DFT results

## YZr2Ni3Al3 in Imm2
DFT (PBE) results
volume: 16.7 Å³/atom

## MoTiBi$_{2}$O$_{8}$ in C2, monoclinic
PET-MAD-S 1.6 (machine-learned potential) results
volume: 13.1 Å³/atom

## PtCrS$_{4}$ in P2/m, monoclinic
DFT (PBE) results
net magnetic moment: 0.42 μB/atom

## CdSnSSe, nanosheet, lattice fixed to that of SnGeSSe
DFT (PBE) results
calculated smallest direct gap: 0.905 eV

## Ti$_{4}$CN$_{3}$ in Pm$\bar{3}$m, cubic
TPSS results
density of states within about 0.2 eV of the Fermi level: 0.360 states/eV per atom

## L12 Pt3Zn in Pm-3m
DFT (PBE) results
remark: doubtful
mean Fermi velocity: 3.846 10⁵ m/s

## PtLi$_{2}$ in P6/mmm, hexagonal
DFT (PBEsol) results
density: 8.762 g/cm³
lattice constant c: 2.630 Å
mean distance from the Pt site to its 14 nearest neighbours: 2.727 Å
experimental value: a = 4.186, c = 2.661 Å (diffraction)

## ordered Sn$_{0.125}$Si$_{0.875}$C in Pm, monoclinic
DFT (PBEsol) results
remark: doubtful: it includes the strain energy of another functional's geometry
formation energy: -0.08 eV/atom